Al3InP3Sb (No. 25), +1% uniaxial strain parallel to [001] by MACE-MPA-0 (machine-learned potential) => volume 24.2 Å³/atom
BaKP (No. 216), (110)-plane biaxial strain: +1.2% by PBEsol => calculated band gap 1.06 eV
Ag3NO3Se (R3c), +1.5% uniaxial strain along [1-100], other dimensions held by r²SCAN => mean electron effective mass 0.47 m_e
TlMoOCl4 (No. 5) by HSE06 => largest spin moment on one atom 0.860 μB
YI3 (P63/m) by HISS => calculated smallest direct gap 3.625 eV
GaAl2Mn (No. 194), parallel spins by MGGAC => net magnetic moment 0.47 μB/atom
NiPtTi2Ge2 (No. 160) by PBEsol (remark: doubtful: two programs disagree under PBEsol) => mean electron effective mass 2.38 m_e
SnZrO4 (No. 109) by MACE-MPA-0+D3(BJ) (machine-learned potential) => volume 12.9 Å³/atom
hcp argon (No. 194), at 4 GPa by HISS => calculated band gap 11.79 eV; vs observed: Ar (solid) at ambient pressure: band gap = 14.2 eV (between occupied and unoccupied single-particle bands)
Mg2Ba2Sb3 (No. 12), +0.5% uniaxial strain parallel to [001] by PET-OMat-S (machine-learned potential) => energy relative to the unstrained cell 0.134 meV/atom, uniaxial stress, positive in tension 0.259 GPa
TiMoS2Te2 (No. 187) by LDA => density of states within about 0.2 eV of the Fermi level 0.780 states/eV per atom, spin polarisation near the Fermi level 10.92 %, largest spin moment on one atom 0.096 μB
RhMnHf2 (No. 123) by LDA => density of states within about 0.2 eV of the Fermi level 0.284 states/eV per atom
GaAlCu2SSe3 (No. 1) by HSE06 => calculated smallest direct gap 1.988 eV, hole mass (harmonic mean over directions) 0.428 m_e
GaInP2 (No. 156), (0001)-plane biaxial strain: +1.5%, cell clamped out of plane by AM05 => calculated band gap 0.50 eV; vs observed: unstrained Ga0.5In0.5P (alloy, F-43m): band gap = 1.9 eV (298 K, direct, random alloy (disordered Ga/In))
R-niobium(V) oxide, (100)-plane biaxial strain: +1.5% by DD-r2SCANH => calculated band gap 4.79 eV; vs observed: unstrained Nb2O5 (orthorhombic, Pbam): band gap = 3.5 eV
K3SeF (No. 221) by WC => mean electron effective mass 0.29 m_e
Zn3Cd4MgS8 (No. 156) by PBEsol => hole mass (harmonic mean over directions) 0.462 m_e
Ag4Ni3Mo (No. 160) by EAM (force field) => elastic constant C44 34.59 GPa, Poisson's ratio (Hill average) 0.358, longitudinal speed of sound in a polycrystal 4.252 km/s, transverse speed of sound in a polycrystal 2.000 km/s, elastic Debye temperature 270.0 K
C6H2Ga2Cl2O4 (No. 2) by r²SCAN (remark: doubtful: it includes the strain energy of another functional's geometry) => formation energy -0.73 eV/atom
Mn2V6Ti (No. 12) by r²SCAN => elastic Debye temperature 442.2 K
tungsten carbide (No. 129), (100)-plane biaxial strain: +2.25% by PET-OMAD-S (machine-learned potential) => volume 10.5 Å³/atom; vs observed: unstrained WC (P-6m2): volume = 10.32 Å³/atom (diffraction)
Zn4FeLu (No. 216) by HSE06 (remark: doubtful: the run may have ended in a false, metastable or unconverged electronic or spin state) => density of states within about 0.2 eV of the Fermi level 0.421 states/eV per atom, spin polarisation near the Fermi level -41.52 %, largest spin moment on one atom 2.955 μB
Al4AuCuHf6 (No. 139) by r²SCAN => density 10.89 g/cm³, mean distance to the nearest neighbour 2.924 Å, lattice constant a 4.252 Å, lattice constant c 24.28 Å, mean distance from the Hf site to its first shell of neighbours 3.072 Å
AlKTe2 (No. 15) by HSE06 => elastic Debye temperature 133.6 K
Cs2TaCl6 (P-3m1) by r²SCAN => formation energy -1.91 eV/atom; vs observed: Cs2TaCl6 (Fm-3m): formation enthalpy = -1711 kJ/mol (single crystal, 298 K)
HfNaK2OF5 (No. 107) by HSE06 => calculated smallest direct gap 6.451 eV
TiCo7 (P-6m2), -1.5% biaxial strain in the (0001) plane by PBEsol => net magnetic moment 1.00 μB/atom
AlGa3O6 (R3), +3% biaxial strain in the (0001) plane by GLLB-SC => hole mass (harmonic mean over directions) 1.770 m_e
Pt6MnCr (No. 123) by LDA => volume 14.2 Å³/atom
Co2SbO6 (No. 162) by r²SCAN => formation energy -1.33 eV/atom
Ge4P5N3 (R3) by OFR2 => density of states within about 0.4 eV of the Fermi level 0.199 states/eV per atom
IrMo2O6 (No. 164), at 2.5 GPa by r²SCAN (remark: not the ground state) => volume 9.9 Å³/atom